formula & symmetry & system & method & remark & result & observed \\
\hline
Co2PdPtNi8 & C2/m & - & PBEsol & - & density of states within about 0.4 eV of the Fermi level 1.374 states/eV per atom; spin polarisation near the Fermi level -66.32 %; largest spin moment on one atom 1.807 μB & - \\
BaSrMnO$_{4}$ & No. 107 & - & mBJ & - & magnetic moment 0.00 μB per atom & - \\
CaMgPH & P63mc & - & HSE06 & - & calculated band gap 1.97 eV & - \\
Fe$_{3}$AlInSi$_{3}$ & No. 2 & - & r2SCAN & - & volume 12.8 Å³ per atom & - \\
VCoCd$_{2}$ & No. 123 & - & PBEsol & - & reflectance at 589 nm 54.41 %; refractive index at 589 nm 3.075; extinction coefficient at 589 nm 3.221; refractive index at 193 nm 1.082; extinction coefficient at 193 nm 2.087 & - \\
Ni$_{7}$AgIn$_{4}$ & No. 44 & under an applied pressure of 7.5 GPa & r2SCAN & - & longest distance from Ni to its first shell of neighbours 2.960 Å; change in volume -4.552 % & - \\
In$_{3}$B$_{3}$N$_{4}$P$_{2}$ & No. 38 & under an applied pressure of 5 GPa & rev-vdW-DF2 & - & volume 13.9 Å³ per atom & - \\
Nb3InO9 & P6mm & on the lattice of W3InO9 & r2SCAN & - & mean distance to the nearest neighbour 1.960 Å; mean distance from the Nb site to its 6 nearest neighbours 1.956 Å & - \\
C$_{10}$H$_{16}$N$_{2}$O$_{2}$ & No. 2 & - & HISS & - & calculated smallest direct gap 4.587 eV & - \\
C$_{6}$H$_{2}$Br$_{2}$N$_{2}$O & No. 19 & under an applied pressure of 1 GPa & HSE06+D3 & - & longest distance from C to its first shell of neighbours 1.430 Å; change in volume -8.204 % & - \\
MnSi$_{2}$ (manganese disilicide) & No. 123 & - & PBEsol & - & elastic Debye temperature 653.3 K & - \\
Sc$_{6}$IrCo & No. 139 & - & r2SCAN & doubtful: it includes the strain energy of another functional's geometry & formation energy -0.35 eV per atom & - \\
β-quartz silicon dioxide & - & - & non-SCC DFTB (tight binding) & - & volume 13.0 Å³ per atom & volume 13.23 Å³/atom (diffraction) \\
C$_{32}$H$_{30}$O$_{8}$S$_{2}$ & No. 2 & under an applied pressure of 1.5 GPa & v2-sregTM & doubtful & electron effective mass 3.71 electron masses & - \\
LiAgSO$_{4}$ & No. 82 & - & TASK & - & electron effective mass 0.68 electron masses & - \\
HfMn2Ni9 & I4/mmm & I4/mmm order with 67% unlike pairs & PBEsol+DMFT & - & largest lasting moment of a d shell in the paramagnet 3.511 μB; largest instantaneous moment of a d shell 3.678 μB & - \\
HfO$_{2}$ (hafnia) & No. 60 & uniaxial strain ∥ [001]: -1.5% & HSE06 & - & longest distance from Hf to its first shell of neighbours 2.156 Å; mean transverse strain 0.413 % & - \\
Ge$_{4}$Se$_{5}$S & No. 12 & - & PBEsol & - & calculated band gap 0.00 eV & - \\
Hf5Ru3 & P4/mmm & - & HISS & - & elastic constant C33 307.8 GPa; elastic constant C44 98.22 GPa; Poisson's ratio (Hill average) 0.252; longitudinal speed of sound in a polycrystal 4.832 km/s; transverse speed of sound in a polycrystal 2.783 km/s; elastic Debye temperature 350.9 K & - \\
GaCoF$_{6}$ & No. 148 & uniaxial strain ∥ [0001]: +1.5% & CHGNet 0.3.0 (machine-learned potential) & - & volume 12.4 Å³ per atom & - \\
C$_{13}$H$_{12}$N$_{2}$O$_{2}$ & No. 2 & (001) plane strained biaxially by +2.4%, remaining dimensions unchanged & rVV10 & doubtful & electron effective mass 8.56 electron masses & - \\
PICl$_{6}$ & No. 113 & under an applied pressure of 4 GPa & DD-RSH-CAM & - & onset of strong absorption (10 per μm) 5.104 eV; reflectance at 589 nm 10.77 %; refractive index at 589 nm 1.977; extinction coefficient at 589 nm 0.000; refractive index at 193 nm 3.411; extinction coefficient at 193 nm 0.528 & - \\
Na$_{2}$BePbP$_{2}$ & No. 156 & - & HSE06 & - & calculated band gap 0.87 eV & - \\
Ni$_{3}$Rh$_{3}$Al$_{2}$ & No. 47 & lattice fixed to that of Pt$_{3}$Rh$_{3}$Al$_{2}$ & HSE06 & - & calculated band gap 0.00 eV & - \\
Ag2ZnO4 & Fd-3m & on the lattice of Cu2ZnO4 & PBEsol & doubtful: a missing or small moment may come from starting with too little spin, or none & density of states within about 0.4 eV of the Fermi level 0.971 states/eV per atom & - \\
C15 ZrFe2 & Fd-3m & -0.5% biaxial strain in the (001) plane & AM05 & - & density of states within about 0.2 eV of the Fermi level 0.875 states/eV per atom; spin polarisation near the Fermi level -15.45 %; largest spin moment on one atom 1.688 μB & unstrained ZrFe2 (Fd-3m): ordered moment 2.11 μB (single crystal, for Fe, 4.2 K, polarized and unpolarized neutron diffraction) \\
SiGeO4 & P21 & - & B1WC & - & calculated band gap 5.64 eV & - \\
wurtzite zinc sulphide & No. 186 & (11$\bar{2}$0)-plane biaxial strain: +3% & r2SCAN & - & lowest optical phonon at the zone centre (negative if imaginary) 74.38 cm⁻¹ & - \\
orthorhombic PdSn & - & uniaxial strain ∥ [010]: -1.6% & r2SCAN & - & density of states within about 0.2 eV of the Fermi level 0.228 states/eV per atom; energy relative to the unstrained cell 0.626 meV/atom; uniaxial stress, positive in tension -0.546 GPa & - \\
In4AlP2As3 & R3m & - & LDA & - & formation energy -0.26 eV per atom & - \\
Cu$_{2}$HgHfS$_{3}$Se & No. 8 & - & vdW-DF2 & - & volume 24.7 Å³ per atom & - \\
Hf2ZrScNb4 & Cmm2 & Cmm2 order with 0% unlike pairs & TM & - & calculated band gap 0.00 eV & - \\